Computed values

beta-RbCrCl3 by HSE06 hybrid DFT (remark: not the ground state) → maximum atom-resolved spin moment 3.613 Bohr magnetons
MgCoCrS4 (Imma) by PBEsol+SOC → maximum atom-resolved spin moment 2.822 Bohr magnetons, maximum absolute m_orb over all atomic sites 0.020 Bohr magnetons
titanium trichloride (C2/c, monoclinic) by OFR2 → maximum atom-resolved spin moment 0.841 Bohr magnetons
Mg7 Ni1 O8 (P4/mmm, tetragonal) by BLYP+U → maximum atom-resolved spin moment 1.728 Bohr magnetons
double perovskite Ba2NiMoO6 by HSE06 hybrid DFT → maximum atom-resolved spin moment 1.734 Bohr magnetons; vs lab value: ordered moment 2.04 μB (for Ni, by neutron diffraction, on a powder)
calcium iridate(0001) surface (R-3, rhombohedral), slab thickness = 9.7 Å by DFT (PBEsol) → maximum atom-resolved spin moment 0.486 Bohr magnetons
Cu3 Ge5 K2 O14 (P-1, triclinic) by MS0 → maximum atom-resolved spin moment 0.706 Bohr magnetons
kaliochalcite (KH3Cu2S2O10) by DFT (PBEsol) → maximum atom-resolved spin moment 0.649 Bohr magnetons
F6 Mn2 Sr1(010) surface (C2/m, monoclinic), slab thickness = 4.1 Å by DFT (PBEsol) (remark: not the ground state) → maximum atom-resolved spin moment 4.122 Bohr magnetons
CaMnOS (Cmc21), (100) surface, 3.7 Å film by HISS (remark: not the ground state) → maximum atom-resolved spin moment 4.110 Bohr magnetons
orthorhombic yttrium orthoferrite by r2SCAN meta-GGA → maximum atom-resolved spin moment 4.072 Bohr magnetons
ordered Ba0.5Sr0.5LaVO4 (Amm2, orthorhombic) by HSE06 hybrid DFT → maximum atom-resolved spin moment 1.578 Bohr magnetons